Q: What does GGA-PBE give for Ga$_{2}$AlBP$_{4}$ (#6)?
A: The atomic volume is 18.4 Å3/atom.

Task: estimate the GGA-PBEsol result for Y3Si2F (P-4m2).
Answer: atomic volume 22.7 Å3/atom

Task: estimate the PET-OMat-S (machine-learned potential) result for PbGeSn$_{2}$S$_{2}$Se$_{2}$ (#123) ((2+2) SL).
Answer: atomic volume 25.9 Å3/atom

Task: estimate the r²SCAN result for AlGaN2 (P-4m2) (3 + 3 superlattice).
Answer: atomic volume 10.9 Å3/atom

Q: What does PET-OMAD-S (machine-learned potential) give for perovskite Ti$_{3}$AlC?
A: The atomic volume is 14.2 Å3/atom.

Task: estimate the r2SCAN+SOC result for Th$_{2}$N$_{2}$BrCl (#11) ((2+2) SL).
Answer: atomic volume 20.5 Å3/atom

Q: What does MACE-MPA-0 (machine-learned potential) give for HfNbO4 (P21)?
A: The atomic volume is 11.5 Å3/atom.

Q: What does PBEsol+D3 give for Cs$_{2}$CdPbBr$_{6}$ (#123) ((2+2) SL)?
A: The atomic volume is 35.5 Å3/atom.

Q: What does PET-OMAD-S (machine-learned potential) give for ZrTi$_{2}$VSi$_{2}$Ge$_{2}$ (#47) ((2+2) SL)?
A: The atomic volume is 15.2 Å3/atom.

Task: estimate the GGA-PBEsol result for cubic LaTiO3 (Pm-3m).
Answer: atomic volume 11.9 Å3/atom
In the lab, LaTiO3 (Pm-3m) shows a volume of 12.05 Å³/atom (diffraction).

Q: What does PET-OMat-S (machine-learned potential) give for Mn$_{3}$InC (#221)?
A: The atomic volume is 12.0 Å3/atom.

Q: What does PW91 give for RuOs (#187) ((1+1) SL)?
A: The atomic volume is 14.1 Å3/atom.

Q: What does DFT-LDA give for rock-salt ZrN?
A: The atomic volume is 11.6 Å3/atom.
In the lab, it shows a volume of 11.99 Å³/atom (diffraction).

Q: What does GGA-PBEsol give for Re3Ir (I4/mmm)?
A: The atomic volume is 14.4 Å3/atom.

Task: estimate the GGA-PBEsol result for TaNbCN (#156).
Answer: atomic volume 10.9 Å3/atom

Task: estimate the GGA-PBEsol result for ordered Ba<sub>0.5</sub>Sr<sub>0.5</sub>HfO<sub>3</sub> (Fm-3m).
Answer: atomic volume 14.1 Å3/atom

Q: What does GGA-PBEsol give for RbLiS (#129)?
A: The atomic volume is 22.9 Å3/atom.
Experimentally, it has a volume of 23.67 Å³/atom (diffraction).

Task: estimate the GGA-PBEsol result for V$_{3}$Mn$_{3}$SnPb (#187) ((1+1) SL).
Answer: atomic volume 14.4 Å3/atom

Q: What does GGA-PBE give for ZrWGe$_{2}$Si$_{2}$ (#38)?
A: The atomic volume is 15.9 Å3/atom.

Task: estimate the EAM (force field) result for Fe$_{2}$Co$_{2}$PdPtNi$_{2}$ (#47) ((1+1) SL).
Answer: atomic volume 12.0 Å3/atom

Q: What does GGA-PBEsol give for HfZrGeSiS$_{2}$ (#115) ((2+2) SL)?
A: The atomic volume is 16.7 Å3/atom.

Task: estimate the GGA-PBEsol result for Cd2Hg2SeSTe2 (Pmm2) (1 + 1 superlattice).
Answer: atomic volume 30.5 Å3/atom

Q: What does GGA-PBEsol give for MnNi$_{3}$Al$_{2}$Zn$_{2}$ (#123) ((4+4) SL)?
A: The atomic volume is 11.9 Å3/atom.

Q: What does PET-MAD-S 1.6 (machine-learned potential) give for BaAgAs (#194)?
A: The atomic volume is 27.8 Å3/atom.
In the lab, it shows a volume of 27.32 Å³/atom (diffraction).